First-principles data

At the DFT-r2SCAN level, a Ge_Sn center in CaPd2Sn (P6_3/mmc) (1/8 substitution) shows an a-axis lattice constant of 4.541 Å, a unit cell dimension c of 9.267 Å, an avg. dopant–NN distance (6 neighbors) of 2.624 Å and a per-atom volume change ΔV/V0 of -0.848 %.
According to DFT-r2SCAN, Cd4ZnS4Te (R3m) has a V/N of 25.9 Å3/atom.
According to DFT-HSE06, CaIrP (P213) has a computed Eg of 0.00 eV.
According to DFT-HSE06, NaBaIrH6 (F-43m) has a computed widest band gap in the vicinity of the Fermi level of 4.461 eV and a computed electronic gap between occupied and empty levels of 4.461 eV.
According to DFT-HSE06, InGa3N4 (I-42m) (remark: doubtful) has an E_f of -0.36 eV/atom.
At the DFT-PBEsol level, a V_Zr⁰ center (site 1 of 3) in Zr5Ge3 (Fmmm) (32-atom supercell) shows a density of states within about 0.4 eV of the Fermi energy of 0.860 states/eV per atom.
According to optPBE-vdW, Mn8GaGe3 (Amm2) (remark: doubtful: it includes the strain energy of another functional's geometry) has an E_f of 0.09 eV/atom.
According to SG4, the (001) surface of Ti3TaMo8 (Immm) (4.8 Å thin film) has a surface energy per unit area of 3.94 J/m².
At the r2SCAN+SOC level, a Pb_Li center in LiCuAl2Se4 (I-4) (1/8 substitution) (remark: doubtful) shows an energy of substitution of 4.43 eV.
At the PBEsol+DMFT level, Ti3MnPt12 (P4/mmm) shows a maximum long-time d-shell magnetic moment in the paramagnetic phase of 4.084 Bohr magnetons and a maximum short-time (τ = 0) d-shell moment of 4.166 Bohr magnetons.
At the DFT-HSE06 level, the (010) surface of La3PtCu (C2/m) (8.1 Å thin film) (remark: doubtful: it includes the strain energy of another functional's geometry) shows a surface energy per unit area of 0.94 J/m².
At the HSE12 level, a sheet of PbI2 (P3m1) (2 layers) shows a computed direct gap Eg,dir of 3.459 eV. Experiment gives PbI2 (R-3m) a band gap of 2.8 eV (film, 2 layers, scanning tunnelling spectroscopy).
At the MEAM (force field) level, MnCo2 (Cmcm) shows an incompressibility of 183 GPa.
According to DFT-HSE06, a (100)-oriented film of TaSiP (~8 Å thick, indexed on the ordered crystal's axes, outermost Ta replaced by V) has a computed Eg of 0.00 eV.
At the AM05 level, TaTi5Fe2 (P-4m2) shows a density of states within about 0.4 eV of the Fermi energy of 1.443 states/eV per atom.
According to DFT (LDA), the (110) surface of SnGe2Se2Te (Cmc21) (5.7 Å film) has a computed direct gap Eg,dir of 1.217 eV.